ordered Ga0.8Al0.2P (I-4m2, #119), (100) face, t_film = 7.7 Å by DFT-r2SCAN => computed minimum vertical band gap 2.094 eV
rocksalt indium monotelluride, (001) face, t_film = 12.6 Å by PET-OMAD-S (machine-learned potential) => surface energy σ 0.19 J m⁻²
Zn4Se2TeS (I-42m, #121), (100) face, t_film = 5.7 Å by WC => VBM depth below vacuum 5.78 eV
HfSnO4 (Pmn21, #31), In substituting for Sn (InSn), site fraction 1/4 by DFT (LDA) => ΔE_sub 2.05 eV
GeBrI (P3m1, #156), nanosheet, 1-layer-thick film by DFT-r2SCAN => computed band-gap energy 2.68 eV
ScGaF6 (R-3, #148) by DFT (LDA) => compression modulus 27 GPa
B2 ZrRu (Pm-3m, #221) by DFT-PBE => DOS within ~0.4 eV of E_F 0.369 states/eV per atom, free-carrier plasma energy averaged over all directions 4.688 eV, orientationally averaged ρλ figure of merit 17.07 10⁻¹⁶ Ω m²
In3GaPSb3 (Pmm2, #25), neutral Sb vacancy (VSb) (site 2 of 3), 32-atom host supercell by DFT-r2SCAN => computed energy gap between occupied and unoccupied states 0.000 eV
ordered InP0.5As0.5 (R3m, #160) by DFT-PBE => unit-cell edge length a 4.294 Å, length of lattice vector c 21.05 Å
WGeSi (Cm, #8), (010) face, t_film = 9.2 Å by DFT-PBEsol => DOS within ~0.2 eV of E_F 0.572 states/eV per atom
MgGeN2 (magnesium germanium nitride) (P3m1, #156), (11-20) face, t_film = 6.4 Å by PBE0@PBE => computed minimum vertical band gap 3.059 eV; vs expt.: MgGeN2 (Pna21): band gap 4.28 eV (film, optical transmittance)
Sr2MgB2O6 (C2/m, #12) by DFT-r2SCAN => average volume per atom 11.3 Å3/atom; vs expt.: volume 11.35 Å³/atom (113 K, diffraction)
W3Ge2Si4, film with its surfaces parallel to the (100) planes, thickness ≈ 12 Å, indexed as {112} in the underlying tetragonal cell, V substituted for the outermost Si by DFT-PBE => DOS within ~0.2 eV of E_F 0.468 states/eV per atom
Sc2GaAlN4 (Cm, #8) by DFT-HSE06 (remark: doubtful: it includes the strain energy of another functional's geometry) => mixing energy relative to Sc3AlN4 and Ga3AlN4 in the C2/m structure 24.62 meV per atom
Hf2Ge (I4/mcm, #140), (101) face, t_film = 6.2 Å by DFT-PBEsol => DOS within ~0.2 eV of E_F 0.939 states/eV per atom
HfTi2Si3C6 (P31m, #157) by DFT-PBE => ρ 4.865 g/cm3, mean nearest-neighbour (NN) spacing 1.936 Å, unit-cell edge length a 5.695 Å, length of lattice vector c 5.232 Å, mean nearest-neighbour (NN) distance of hafnium for a coordination number of 4 2.142 Å, mean nearest-neighbour (NN) distance of titanium for a coordination number of 4 2.009 Å
gamma-GaSe (R3m), sheet, 4 layers by DFT (LDA) (remark: doubtful) => VBM depth below vacuum 5.30 eV; vs expt.: GaSe (phase not stated): ionisation energy 5.4 eV
PdNiGe2 (Pmm2, #25), (110) face, t_film = 4.8 Å by DFT-PBE (remark: doubtful) => DOS within ~0.2 eV of E_F 0.321 states/eV per atom
ZrTaCN (R3m, #160), Nb substituting for Ta (NbTa), 25% Nb-doped, under +4.5% (0001) epitaxial strain by MS2 => DOS within ~0.4 eV of E_F 0.339 states/eV per atom
CoNiGeSi (Pmc21), (010) surface, 5.8 Å film by DFT-PBE => work function φ 3.98 eV
Sn4S3Se2Te3 (Pm, #6), Br substituting for Se (BrSe) (site 1 of 2), site fraction 1/4 by PET-OMat-S (machine-learned potential) (remark: doubtful: it includes the strain energy of another functional's geometry) => ΔE_sub -0.60 eV
MnP-type platinum monogermanide, (100) face, t_film = 8.6 Å by DFT-PBE (remark: doubtful) => DOS within ~0.2 eV of E_F 0.416 states/eV per atom
ilmenite-type LiTaO3 (R-3) by DFT-PBEsol => ρ 7.055 g/cm3, mean nearest-neighbour (NN) spacing 1.958 Å, unit-cell edge length a 5.205 Å, length of lattice vector c 14.20 Å, mean nearest-neighbour (NN) distance of tantalum for a coordination number of 6 1.999 Å; vs expt.: LiTaO3 (trigonal, R3c): density 7.45 g/cm³ (single crystal, 298 K)
Co2SbAsS2 (P21, #4) by PET-OMat-S+D3(BJ) (machine-learned potential) => aggregate shear-wave velocity V_S 3.579 km s⁻¹, θ_D from the mean sound velocity 478.7 K
Be2AlGa3O8 (Pm, #6) by DFT-PBE => compression modulus 146 GPa
CdGeO3 (R-3c), (11-20) surface, 7.9 Å film by DFT (LDA) => electron affinity 5.80 eV
Ba2TiO4 (barium orthotitanate) (I4/mmm, #139), neutral Ti vacancy (VTi), 35-atom host supercell by DFT-PBEsol => total spin moment m_s of the cell 4 Bohr magnetons, maximum local spin moment 0.482 Bohr magnetons
ordered Al0.5Ga0.5Sb (P-4m2, #115) by PBE+D4 => average volume per atom 28.9 Å3/atom
MgZnTe2 (P3m1), neutral Te vacancy (next to 4 Zn), 32-atom cell, from the pure elements by DFT-PBE => ΔE_f 2.79 eV
Zn2SeTe (P-4m2) by PET-OMAD-S (machine-learned potential) => average volume per atom 25.1 Å3/atom
ordered WSe1.75Te0.25 (Pm, #6), Bi substituting for W (BiW) (site 3 of 4), 25% Bi doping by DFT-PBE (remark: doubtful) => total spin moment m_s of the cell 0.105 Bohr magnetons, maximum local spin moment 0.047 Bohr magnetons
PAsO4 (Pnma, #62), nanosheet, 1-layer-thick film by SevenNet-l3i5+D3(BJ) (machine-learned potential) => cleaving energy 0.81 J m⁻²